First-principles data

compound & symmetry & method & result & experimental value \\
\hline
LuCo$_{3}$B$_{2}$ & P6/mmm, hexagonal & vdW-DF3-opt2 & Co spin moment 0.00 μ_B & - \\
chalcopyrite zinc tin phosphide & - & r²SCANh & mean atomic volume 22.5 A^3/atom & - \\
spinel iron orthogermanate & - & r²SCAN & cohesive energy 5.06 eV/atom & - \\
marokite (CaMn$_{2}$O$_{4}$) & - & SCAN & mean atomic volume 10.8 A^3/atom & volume = 10.89 Å³/atom (293 K, diffraction) \\
monoclinic zinc tungstate & - & B3LYP & computed bandgap 4.73 eV & - \\
IrSb3 & Im-3 & r²SCAN+rVV10 & mean atomic volume 25.1 A^3/atom & volume = 24.76 Å³/atom (diffraction) \\
cobalt fluoride & P4$_{2}$/mnm, tetragonal & optB86b-vdW & formation energy -1.79 eV/atom & formation enthalpy = -671.5 kJ/mol (298.15 K) \\
1:2 ordered perovskite barium magnesium niobate & - & r²SCAN & formation energy -3.21 eV/atom & - \\